Benchmark for Y3Sc2Ga3O12 garnet

Static dielectric constant: calculated: DFT (r2SCAN) 14.7 | expt.: 12.94 (two-terminal capacitance)
Density: calculated: hybrid DFT (HSE06) 5.19 g/cm³; DFT (r2SCAN) 5.18 g/cm³; DFT-PBEsol 5.24 g/cm³ | expt.: 5.2 g/cm³ (garnet)